Q: What does PBEsol give for a (110)-cut slab of SnIrHf (thickness ≈ 9 Å, Pt substituted for the outermost Ir)?
A: The calculated energy gap is 0.00 eV.

Task: estimate the HSE06 result for Ca2RuSi2 (C2/m).
Answer: calculated energy gap 0.00 eV

Q: What does PBEsol give for Al2SiTe (110) (#122) (18.9 Å thin film)?
A: The calculated energy gap is 0.49 eV.

As measured, SiO2 (P42/mnm) has an optical gap of 8.75 eV (single crystal, 290 K, optical absorption threshold).
Task: estimate the HSE06 result for rutile-type silicon(IV) oxide.
Answer: calculated energy gap 7.65 eV

Q: What does HSE06 give for K2NiF4-type potassium tetrafluorocobaltate(II) (#139) (remark: doubtful: the run may have ended in a false, metastable or unconverged electronic or spin state)?
A: The calculated energy gap is 0.00 eV.

Q: What does r²SCAN+D3(BJ) give for the (11-20) surface of Zr4AsN2S (P-6m2) (6.8 Å film)?
A: The calculated energy gap is 0.00 eV.

Task: estimate the HSEsol result for In2GeSTe2 (110) (#107) (11.8 Å thin film).
Answer: calculated energy gap 0.00 eV

Task: estimate the HISS result for Ni6SiS2 (#107).
Answer: calculated energy gap 0.00 eV

Task: estimate the HSE06 result for Ca2ScAgTe4 (P2/m).
Answer: calculated energy gap 0.98 eV

Task: estimate the evGW0@r²SCAN result for a freestanding sheet of ScSeCl (#59) (1-layer-thick film).
Answer: calculated energy gap 3.96 eV

Task: estimate the optB88-vdW result for Sn3Cu2Au (11-20) (#148) (10.9 Å thin film).
Answer: calculated energy gap 0.00 eV

Q: What does r2SCAN give for Ru4MnV5 (110) (#123) (8.3 Å thin film)?
A: The calculated energy gap is 0.00 eV.

Task: estimate the PBEsol result for TlHgYMg (110) (#216) (15.3 Å thin film).
Answer: calculated energy gap 0.00 eV

Q: What does HSE06 give for AuSrN (#129)?
A: The calculated energy gap is 0.00 eV.

Q: What does HSE06 give for Rh3Ir7 (110) (#12) (11.0 Å thin film)?
A: The calculated energy gap is 0.00 eV.

Task: estimate the HSE06 result for GaTi2C MAX phase (10-10) (10.5 Å thin film).
Answer: calculated energy gap 0.00 eV

In experiments on NbN (Fm-3m), the band gap is 0 eV (a metal, no gap).
Task: estimate the HSE12s result for anti-NiAs-type niobium(III) nitride.
Answer: calculated energy gap 0.00 eV

Q: What does HISS+SOC give for WMo3SeS7 (#8)?
A: The calculated energy gap is 1.45 eV.

Q: What does HSE12s give for the (110) surface plane of Ca2NH (dicalcium nitride hydride) (#227) (8.8 Å thin film)?
A: The calculated energy gap is 1.47 eV.

Measurements on bulk Mg2Ge (cubic, Fm-3m) find a band gap of 0.55 eV.
Task: estimate the HSE06@PBE result for cubic dimagnesium germanide (111) (11.0 Å thin film).
Answer: calculated energy gap 0.96 eV

Task: estimate the PBEsol result for a (110)-cut slab of ZrTe (zirconium monotelluride) (thickness t ≈ 10 Å).
Answer: calculated energy gap 0.00 eV

Task: estimate the HLE16 result for Ga4InSb5 (100) (#44) (4.4 Å thin film).
Answer: calculated energy gap 1.55 eV

Task: estimate the r2SCAN result for Sn4Au2Ni (001) (#12) (11.5 Å thin film).
Answer: calculated energy gap 0.00 eV

Q: What does HSE06 give for NiPd2Pt3Co4 (110) (#123) (3.8 Å thin film)?
A: The calculated energy gap is 0.00 eV.